First-principles data

Compound; Symmetry; System; Functional; Remark; Result; lab value
PdSe₆I₂; -; As_{Se} (site 2 of 3) in a sheet, 1 out of 24; HSE06+D3(BJ); -; "theoretical maximum bandgap in the neighbourhood of the Fermi energy 1.490 eV; theoretical ε(lowest unoccupied) − ε(highest occupied) 1.490 eV; total spin moment ms of the cell 1 Bohr magnetons; highest spin magnetic moment among all atomic sites 0.425 Bohr magnetons"; -
CuAuF5; C2/c; -; DSH; -; "theoretical maximum bandgap in the neighbourhood of the Fermi energy 5.521 eV; theoretical ε(lowest unoccupied) − ε(highest occupied) 5.521 eV; highest spin magnetic moment among all atomic sites 0.909 Bohr magnetons"; -
RbMgRhCl₆; #149; -; DD-PBE0; -; "theoretical maximum bandgap in the neighbourhood of the Fermi energy 5.410 eV; theoretical ε(lowest unoccupied) − ε(highest occupied) 5.410 eV"; -
CdHgSeTe; Cm; -; DFT-HSE06; -; "theoretical maximum bandgap in the neighbourhood of the Fermi energy 0.491 eV; theoretical ε(lowest unoccupied) − ε(highest occupied) 0.491 eV"; -
Ca4IrO6; R-3c; Bi substituting for Ir, 1 in 4; TASK; -; "theoretical maximum bandgap in the neighbourhood of the Fermi energy 1.999 eV; theoretical ε(lowest unoccupied) − ε(highest occupied) 0.000 eV"; -
Cd5HgTe6; P1; neutral Te vacancy (site 2 of 6), 24-atom cell; DFT-HSE06; -; "theoretical maximum bandgap in the neighbourhood of the Fermi energy 1.593 eV; theoretical ε(lowest unoccupied) − ε(highest occupied) 1.593 eV"; -
GaBAs₂; #42; Cuᵢ⁰, 32-site supercell; DFT-HSE06; -; "theoretical maximum bandgap in the neighbourhood of the Fermi energy 0.398 eV; theoretical ε(lowest unoccupied) − ε(highest occupied) 0.000 eV"; -
Cs₂MnBr₆; #225; Bi_{Mn}, 1 out of 4; DFT-HSE06; -; "theoretical maximum bandgap in the neighbourhood of the Fermi energy 1.737 eV; theoretical ε(lowest unoccupied) − ε(highest occupied) 0.649 eV; total spin moment ms of the cell 10 Bohr magnetons; highest spin magnetic moment among all atomic sites 3.601 Bohr magnetons"; -
Ba₃MoO₆; #148; S_{O} (site 1 of 2), 1 out of 24; DFT-HSE06; -; "theoretical maximum bandgap in the neighbourhood of the Fermi energy 3.270 eV; theoretical ε(lowest unoccupied) − ε(highest occupied) 3.270 eV"; -
Ba8AgAs5; I-4; Ge substituting for As (site 1 of 2), 20% Ge; DFT-r2SCAN; -; "theoretical maximum bandgap in the neighbourhood of the Fermi energy 0.467 eV; theoretical ε(lowest unoccupied) − ε(highest occupied) 0.000 eV"; -
ordered BiSbS₁.₅Se₁.₅; -; two-dimensional crystal; DFT-HSE06; -; "theoretical maximum bandgap in the neighbourhood of the Fermi energy 1.554 eV; theoretical ε(lowest unoccupied) − ε(highest occupied) 1.554 eV"; -
K4ZnSb2; R-3m; -; DFT-HSE06; -; "theoretical maximum bandgap in the neighbourhood of the Fermi energy 1.490 eV; theoretical ε(lowest unoccupied) − ε(highest occupied) 1.490 eV"; -
MgHfTi₂O₇; #5; Liᵢ⁰, 33-site supercell; DFT-r2SCAN; -; "theoretical maximum bandgap in the neighbourhood of the Fermi energy 3.601 eV; theoretical ε(lowest unoccupied) − ε(highest occupied) 0.597 eV"; -
ordered In₀.₅Ga₀.₅S₀.₂₅Se₀.₇₅; #156; -; HSE06+D3(BJ); -; "theoretical maximum bandgap in the neighbourhood of the Fermi energy 1.495 eV; theoretical ε(lowest unoccupied) − ε(highest occupied) 1.495 eV"; -
Pb₂OClI; #12; S_{O}, 1 out of 6; optB86b-vdW; -; "theoretical maximum bandgap in the neighbourhood of the Fermi energy 1.680 eV; theoretical ε(lowest unoccupied) − ε(highest occupied) 1.680 eV"; -
Na4Ca2Ge2ICl11; P1; middle pair; r2SCANh; -; "theoretical maximum bandgap in the neighbourhood of the Fermi energy 4.630 eV; theoretical ε(lowest unoccupied) − ε(highest occupied) 4.630 eV"; -
Cu₂HgBr₃I; #1; -; r2SCAN+SOC; -; "theoretical maximum bandgap in the neighbourhood of the Fermi energy 0.535 eV; theoretical ε(lowest unoccupied) − ε(highest occupied) 0.535 eV"; -
Ge₂ZrF₈; #12; -; r2SCAN+rVV10; -; "theoretical maximum bandgap in the neighbourhood of the Fermi energy 4.701 eV; theoretical ε(lowest unoccupied) − ε(highest occupied) 4.701 eV"; -
hexagonal perovskite barium nickelate; -; -; DFT-HSE06; -; "theoretical maximum bandgap in the neighbourhood of the Fermi energy 3.171 eV; theoretical ε(lowest unoccupied) − ε(highest occupied) 3.171 eV"; -
Ca₂GeP₂; #36; Ca_{Ge}⁰, 30-site supercell; PBE0-1/3+SOC; -; "theoretical maximum bandgap in the neighbourhood of the Fermi energy 1.812 eV; theoretical ε(lowest unoccupied) − ε(highest occupied) 1.812 eV"; -
ordered CdIn₀.₅Al₁.₅O₄; #8; Au_{Cd} (site 2 of 2), 1 out of 4; HISS; -; "theoretical maximum bandgap in the neighbourhood of the Fermi energy 2.464 eV; theoretical ε(lowest unoccupied) − ε(highest occupied) 2.464 eV; total spin moment ms of the cell 1 Bohr magnetons; highest spin magnetic moment among all atomic sites 0.383 Bohr magnetons"; -
HfS2; -; sheet; sX-LDA; -; "theoretical maximum bandgap in the neighbourhood of the Fermi energy 1.485 eV; theoretical ε(lowest unoccupied) − ε(highest occupied) 1.485 eV"; -
Ca2SnO4; Pbam; -; r2SCANh; -; "theoretical maximum bandgap in the neighbourhood of the Fermi energy 4.401 eV; theoretical ε(lowest unoccupied) − ε(highest occupied) 4.401 eV"; band gap 5.05 eV
InCuFe₂Se₄; #121; Hg_{In}, 1 out of 4; DFT-HSE06; doubtful: the run may have ended in a false, metastable or unconverged electronic or spin state; "theoretical maximum bandgap in the neighbourhood of the Fermi energy 1.442 eV; theoretical ε(lowest unoccupied) − ε(highest occupied) 0.000 eV"; -
YCuS2; P21/c; -; DD-r2SCANH; -; "theoretical maximum bandgap in the neighbourhood of the Fermi energy 2.309 eV; theoretical ε(lowest unoccupied) − ε(highest occupied) 2.309 eV"; -
Re₃Cl₈F; #1; dopants close together; DSH; -; "theoretical maximum bandgap in the neighbourhood of the Fermi energy 2.153 eV; theoretical ε(lowest unoccupied) − ε(highest occupied) 2.153 eV"; -
RbSr2O6I; R-3; Se substituting for I, 1 in 4; DFT-HSE06; -; "theoretical maximum bandgap in the neighbourhood of the Fermi energy 3.220 eV; theoretical ε(lowest unoccupied) − ε(highest occupied) 0.998 eV; total spin moment ms of the cell 1 Bohr magnetons; highest spin magnetic moment among all atomic sites 0.165 Bohr magnetons"; -
gallium(III) oxide (Ga₂O₃); #194; Arᵢ⁰, 40-site supercell; DFT-PBEsol; -; "theoretical maximum bandgap in the neighbourhood of the Fermi energy 1.182 eV; theoretical ε(lowest unoccupied) − ε(highest occupied) 1.182 eV"; undoped Ga2O3 (β, monoclinic): band gap 4.8 eV (approximate)
wakefieldite (yttrium orthovanadate); -; Re_{Y}, 1 out of 8; DFT-HSE06; doubtful; theoretical maximum bandgap in the neighbourhood of the Fermi energy 2.404 eV; undoped YVO4 (I41/amd): band gap 3.5 eV (host of activated phosphor)
Ga₃B₃NAs₅; #3; -; DFT-HSE06; -; "theoretical maximum bandgap in the neighbourhood of the Fermi energy 0.585 eV; theoretical ε(lowest unoccupied) − ε(highest occupied) 0.585 eV"; -
Tl2GeF6; Fm-3m; Cl substituting for F, 1 in 24; DFT-PBEsol; -; "theoretical maximum bandgap in the neighbourhood of the Fermi energy 4.262 eV; theoretical ε(lowest unoccupied) − ε(highest occupied) 4.262 eV"; -
BaGe7P12; R-3; -; DFT-HSE06; -; "theoretical maximum bandgap in the neighbourhood of the Fermi energy 1.616 eV; theoretical ε(lowest unoccupied) − ε(highest occupied) 1.616 eV"; band gap 1.6 eV (powder, diffuse reflectance)